Computed values

Task: estimate the GGA-PBEsol result for Ni3Cu in Cmmm.
Answer: density of states within about 0.2 eV of the Fermi level 1.337 states/eV per atom, mean Fermi velocity 2.269 10⁵ m/s, spin polarisation near the Fermi level -63.88 % and largest spin moment on one atom 0.478 μB

Q: What does GGA-PBEsol give for delta-tungsten mononitride in P-6m2, hexagonal (+3% biaxial strain in the (0001) plane, other dimensions held)?
A: The density of states within about 0.2 eV of the Fermi level is 0.525 states/eV per atom, the mean Fermi velocity is 6.821 10⁵ m/s, the energy relative to the unstrained cell is 46.12 meV/atom and the mean in-plane stress, positive in tension is 22.93 GPa.

Q: What does GGA-PBE give for L12 Ni3Pt in Pm-3m, cubic?
A: The density of states within about 0.2 eV of the Fermi level is 1.558 states/eV per atom, the spin polarisation near the Fermi level is -73.74 % and the largest spin moment on one atom is 0.734 μB.

Task: estimate the LDA result for Ti2VMoN2 in Imm2, orthorhombic (-1% uniaxial strain along [010]).
Answer: density of states within about 0.2 eV of the Fermi level 0.753 states/eV per atom, energy relative to the unstrained cell 1.731 meV/atom and uniaxial stress, positive in tension -4.104 GPa

Task: estimate the r²SCAN result for AlRh2 in I4/mmm, tetragonal.
Answer: density of states within about 0.2 eV of the Fermi level 1.016 states/eV per atom and mean Fermi velocity 3.349 10⁵ m/s

Q: What does BLYP give for Ca2BiTaO6 in P4/mmm?
A: The density of states within about 0.2 eV of the Fermi level is 0.084 states/eV per atom.

When Ti (P63/mmc) is measured, the shear modulus is 44.8 GPa (polycrystal, annealed). When Ti (α (hcp), P63/mmc) is measured, the Young's modulus is 107 GPa (298 K).
Q: What does GGA-PBEsol give for titanium (Ti) in Fm-3m, cubic?
A: The density of states within about 0.2 eV of the Fermi level is 1.651 states/eV per atom, the mean Fermi velocity is 3.550 10⁵ m/s, the shear modulus (Hill average) is 35.70 GPa, the Young's modulus (Hill average) is 97.14 GPa, the elastic constant C11 is 136.9 GPa and the elastic constant C12 is 105.7 GPa.

Task: estimate the WC result for PdNi2 in Immm, orthorhombic (+1.5% uniaxial strain along [001], other dimensions held).
Answer: density of states within about 0.2 eV of the Fermi level 1.745 states/eV per atom, mean Fermi velocity 2.258 10⁵ m/s, spin polarisation near the Fermi level -82.78 % and largest spin moment on one atom 0.779 μB

Task: estimate the LDA result for Cu4CoNiSn2 in Amm2 (+2.4% uniaxial strain along [001], other dimensions held).
Answer: density of states within about 0.2 eV of the Fermi level 0.584 states/eV per atom, energy relative to the unstrained cell 5.039 meV/atom and uniaxial stress, positive in tension 4.862 GPa

In experiments on Co (cubic close-packed (fcc), nanocrystalline, Fm-3m), the ordered moment is 1.8 μB (film, 21.6 nm, for Co, 300 K, SQUID magnetometry).
Task: estimate the revTPSS result for Co in Fm-3m.
Answer: density of states within about 0.2 eV of the Fermi level 1.074 states/eV per atom, mean Fermi velocity 4.026 10⁵ m/s, spin polarisation near the Fermi level -72.65 %, largest spin moment on one atom 1.686 μB and energy relative to the hcp structure 13.41 meV/atom

Q: What does GGA-PBE give for CoPt2Cu in P-6m2, hexagonal?
A: The density of states within about 0.2 eV of the Fermi level is 1.033 states/eV per atom, the mean Fermi velocity is 3.536 10⁵ m/s, the spin polarisation near the Fermi level is -61.95 % and the largest spin moment on one atom is 1.939 μB.

Q: What does r²SCAN+rVV10 give for TaNbB2 in Amm2, orthorhombic (+1% uniaxial strain along [100])?
A: The density of states within about 0.2 eV of the Fermi level is 0.208 states/eV per atom.

Task: estimate the WC result for YAg3 in Fm-3m, cubic (on the lattice of YCd3).
Answer: density of states within about 0.2 eV of the Fermi level 0.599 states/eV per atom and mean Fermi velocity 6.124 10⁵ m/s

Task: estimate the WC result for Cu5NiSn2 in Amm2.
Answer: density of states within about 0.2 eV of the Fermi level 0.399 states/eV per atom

Task: estimate the PBE+D3(BJ) result for As3Se2S in P-3m1 (at 10 GPa).
Answer: density of states within about 0.2 eV of the Fermi level 0.455 states/eV per atom

Task: estimate the LDA result for Fe6Ga2C in P4/mmm, tetragonal (-2.4% biaxial strain in the (100) plane).
Answer: density of states within about 0.2 eV of the Fermi level 0.861 states/eV per atom, spin polarisation near the Fermi level -51.08 % and largest spin moment on one atom 2.188 μB

Task: estimate the GGA-PBE result for RuNi2Ga in Fm-3m, cubic.
Answer: density of states within about 0.2 eV of the Fermi level 1.438 states/eV per atom, mean Fermi velocity 1.624 10⁵ m/s, spin polarisation near the Fermi level -44.97 % and largest spin moment on one atom 0.721 μB

Task: estimate the GGA-PBEsol result for MoAl2 in Cmmm, orthorhombic.
Answer: density of states within about 0.2 eV of the Fermi level 0.718 states/eV per atom

Q: What does GGA-PBEsol give for CoCuAl2 in P4/mmm, tetragonal?
A: The density of states within about 0.2 eV of the Fermi level is 0.444 states/eV per atom, the mean Fermi velocity is 4.796 10⁵ m/s, the spin polarisation near the Fermi level is 2.75 % and the largest spin moment on one atom is 0.349 μB.

Task: estimate the LDA result for Ti4NbC2N3 in R3m.
Answer: density of states within about 0.2 eV of the Fermi level 0.390 states/eV per atom

Q: What does GGA-PBE give for NbMoAs4 in Cm, monoclinic (+1.2% uniaxial strain along [010])?
A: The density of states within about 0.2 eV of the Fermi level is 0.499 states/eV per atom, the energy relative to the unstrained cell is 1.190 meV/atom and the uniaxial stress, positive in tension is 1.736 GPa.

Q: What does GGA-PBE give for SnSi4CGe4 in R3m (at 4 GPa)?
A: The density of states within about 0.2 eV of the Fermi level is 0.141 states/eV per atom.

Q: What does r²SCAN give for GeTiN2 in R-3m, rhombohedral (at 15 GPa) (remark: doubtful)?
A: The density of states within about 0.2 eV of the Fermi level is 0.190 states/eV per atom.

Q: What does vdW-DF-cx give for CsHgMoS4 in F-43m, cubic?
A: The density of states within about 0.2 eV of the Fermi level is 0.593 states/eV per atom.